Compound & Symmetry & System & Functional & Remark & Result & experimental value \\
\hline
Ni2In-type MnNiGe & - & - & revPBE & - & density of states within about 0.4 eV of the Fermi level 0.662 states/eV per atom; spin polarisation near the Fermi level -19.98 %; largest spin moment on one atom 2.981 μB & - \\
Pd₂SnGe & Pmn2₁, no. 31 & - & LAK & - & density of states within about 0.4 eV of the Fermi level 0.250 states/eV per atom & - \\
PtPdSiGe & Pmc2₁, no. 26 & 1 + 1 superlattice & DFT (PBE) & - & density of states within about 0.4 eV of the Fermi level 0.274 states/eV per atom & - \\
nickel (Ni) & Fm3̄m, no. 225 & - & RPBE & - & density of states within about 0.4 eV of the Fermi level 1.499 states/eV per atom; spin polarisation near the Fermi level -71.22 %; largest spin moment on one atom 0.639 μB & ordered moment 0.6 μB (for Ni, reduced to saturation at 0 K) \\
hcp Li & P63/mmc & - & DFT (PBE) & - & density of states within about 0.4 eV of the Fermi level 0.464 states/eV per atom & - \\
TaMoW6 & R-3m & 1 + 1 superlattice & DFT-LDA & - & density of states within about 0.4 eV of the Fermi level 0.454 states/eV per atom & - \\
Ti₂V₂Si₃Pd & Pmmm, no. 47 & - & rSCAN & - & density of states within about 0.4 eV of the Fermi level 0.656 states/eV per atom & - \\
Fe₄NiPtB₆ & Amm2, no. 38 & 1 + 1 superlattice & DFT (PBEsol) & doubtful: the average over energy may be far from the value at the Fermi level itself, and can even change the other way & density of states within about 0.4 eV of the Fermi level 0.577 states/eV per atom; spin polarisation near the Fermi level -27.75 % & - \\
TaNbTiCN₂ & Pm, no. 6 & 1 + 1 superlattice & AM05 & - & density of states within about 0.4 eV of the Fermi level 0.434 states/eV per atom & - \\
FeRuCo₂Ni₂ & Pc, no. 7 & 2 + 2 superlattice & DFT-LDA & - & density of states within about 0.4 eV of the Fermi level 1.504 states/eV per atom; spin polarisation near the Fermi level -20.09 %; largest spin moment on one atom 2.283 μB & - \\
PtRuNi₂Si₄ & Pm, no. 6 & - & r2SCAN meta-GGA & - & density of states within about 0.4 eV of the Fermi level 0.294 states/eV per atom & - \\
SnPbSi₂CGe₃ & Pm, no. 6 & 2 + 2 superlattice & DFT (PBEsol) & doubtful & density of states within about 0.4 eV of the Fermi level 0.217 states/eV per atom & - \\
Ta₂TiCN₂ & Pm, no. 6 & - & optB88-vdW & - & density of states within about 0.4 eV of the Fermi level 0.422 states/eV per atom & - \\
Li₂NaSi & I4/mmm, no. 139 & - & r2SCAN meta-GGA & - & density of states within about 0.4 eV of the Fermi level 0.441 states/eV per atom & - \\
TaMoN₂ & P6̄m2, no. 187 & - & DFT (PBEsol) & - & density of states within about 0.4 eV of the Fermi level 0.417 states/eV per atom & - \\
ZrN & P63/mmc & - & DFT (PBE) & - & density of states within about 0.4 eV of the Fermi level 0.367 states/eV per atom & - \\
Ba₂Sb & I4/mmm, no. 139 & - & r2SCAN meta-GGA & - & density of states within about 0.4 eV of the Fermi level 0.550 states/eV per atom & - \\
TaWCN & P3m1, no. 156 & 1 + 1 superlattice & SCAN & - & density of states within about 0.4 eV of the Fermi level 0.233 states/eV per atom & - \\
ZrSnSe₄ & C2/m, no. 12 & - & DFT-LDA & - & density of states within about 0.4 eV of the Fermi level 0.313 states/eV per atom & - \\
CoPdNi & P3m1 & - & DFT (PBEsol) & - & density of states within about 0.4 eV of the Fermi level 1.191 states/eV per atom; spin polarisation near the Fermi level -65.70 %; largest spin moment on one atom 1.859 μB & - \\
HfZrTaNbSe8 & P2/m & 1 + 1 superlattice & rev-vdW-DF2 & - & density of states within about 0.4 eV of the Fermi level 0.434 states/eV per atom & - \\
HfScN₂ & P4/mmm, no. 123 & 1 + 1 superlattice & DFT (PBE) & - & density of states within about 0.4 eV of the Fermi level 0.202 states/eV per atom & - \\
tin antimonide (SnSb) & P6/mmm, no. 191 & 2 + 2 superlattice & r2SCAN meta-GGA & - & density of states within about 0.4 eV of the Fermi level 0.526 states/eV per atom & - \\
FeCoB2 & Pmn21 & - & DFT (PBE) & - & density of states within about 0.4 eV of the Fermi level 0.673 states/eV per atom; largest spin moment on one atom 1.254 μB & - \\